Simulation summary

With r²SCAN+rVV10, we obtain for KAgSe (#129) a shear modulus of 15.2 GPa and a Young's modulus of 39.7 GPa.

Calculations on Ba2LuNbO6 (Fm-3m) with DFT-HSE06 yield a net moment of 0.00 μB per atom.

Calculations on Li2PdAs2 (#14) with DFT-r2SCAN yield an energy of formation of -0.66 eV per atom.

Calculations on MoB (P-6m2) with DFT-PBE yield a bulk modulus of 260 GPa. Experiment gives MoB (I41/amd) a bulk modulus of 311 GPa (powder, angle-dispersive X-ray diffraction in a diamond anvil cell).

Calculations on monoclinic silver(II) oxide with r²SCANh yield a volume of 13.5 Å³ per atom. When it is measured, the volume is 13.25 Å³/atom (diffraction).

Calculations on CuCo2F9 (#5) with r²SCAN+U yield a volume of 13.5 Å³ per atom.

Calculations on Fe2Ni5Si (P4/mmm) with DFT-r2SCAN yield a bulk modulus of 212 GPa.

Calculations on Hg2CdS3 (#5) with DFT-r2SCAN yield an electronic permittivity by r2SCAN of 6.65.